* Cs2S3 (Cmc21): GGA-PBE V/N 36.9 A^3/atom [observed: volume 34.21 Å³/atom (diffraction)]
* GaKO6Ru2 (C2/m): r2SCAN+rVV10 V/N 14.5 A^3/atom
* Ba3Al2Si3 (P-62m): r²SCAN V/N 30.6 A^3/atom
* Mo2O5 (C2/c): r2SCAN+U V/N 15.1 A^3/atom